r2SCAN+D3(BJ) run on orthorhombic C2HCl5 (Pnma), +1.6% [001] uniaxial strain finished: calculated lowest direct bandgap = 4.871 eV
HSE06 run on Ge2Bi2Te5 (Cm), +1.6% biaxial strain in the (100) plane finished: calculated lowest direct bandgap = 0.558 eV, elastic strain energy = 4.199 meV atom⁻¹, ⟨σ_∥⟩ (tension positive) = 1.253 GPa
WC run on tetragonal HgLi2Se4Si (I-42m) finished: calculated lowest direct bandgap = 1.495 eV
SCAN0 run on LaScRh2Te2 (P-4m2) finished: calculated lowest direct bandgap = 1.726 eV
HSE06+D3 run on triclinic C18H10Cl2O2S2 (P-1), +1.5% [100] uniaxial strain finished: calculated lowest direct bandgap = 2.107 eV, elastic strain energy = -0.024 meV atom⁻¹, applied uniaxial stress (σ > 0 for tension) = 0.091 GPa; vs measured: unstrained C18H10Cl2O2S2 (P-1): optical gap 2.08 eV (295 K, optical spectroscopy)
HSE06 run on Zn7S5SeTe (R3m), +1% uniaxial strain along [0001] finished: calculated lowest direct bandgap = 1.116 eV, elastic strain energy = 0.740 meV atom⁻¹, applied uniaxial stress (σ > 0 for tension) = 1.111 GPa
TASK run on tetragonal ordered Cs0.5Rb0.5PbBr3 (P4/mmm), shear strain of +1.2% between the [110] and [001] directions finished: calculated lowest direct bandgap = 3.055 eV
DSH run on Ruddlesden-Popper Ba2SnO4 (I4/mmm), +1.5% shear strain between [110] and [001] finished: calculated lowest direct bandgap = 5.974 eV
HSE06 run on Mg3Y2O6 (R3m) finished: calculated lowest direct bandgap = 3.840 eV
HSE06 run on rhombohedral Ga2Se6Zn3 (R3), (10-10) biaxial strain, ε = -2% finished: calculated lowest direct bandgap = 2.251 eV
LDA run on nitronium nitrate (N2O5), at 0.5 gigapascals finished: calculated lowest direct bandgap = 0.798 eV
r2SCANh run on Li2Tl2SiS6 (Cc) finished: calculated lowest direct bandgap = 2.342 eV
HISS run on monoclinic C2H5N3O3 (Cc), at 3 gigapascals finished: calculated lowest direct bandgap = 5.339 eV
SG4 run on trigonal H6IrKLi2 (P-3m1) finished: calculated lowest direct bandgap = 2.994 eV
OFR2 run on rhombohedral ordered GeS0.25Te0.75 (R3m), (0001) biaxial strain, ε = +0.5% finished: calculated lowest direct bandgap = 0.181 eV
evGW@r2SCAN run on monoclinic C8H4N2 (P21/c), at 3 gigapascals finished: calculated lowest direct bandgap = 5.679 eV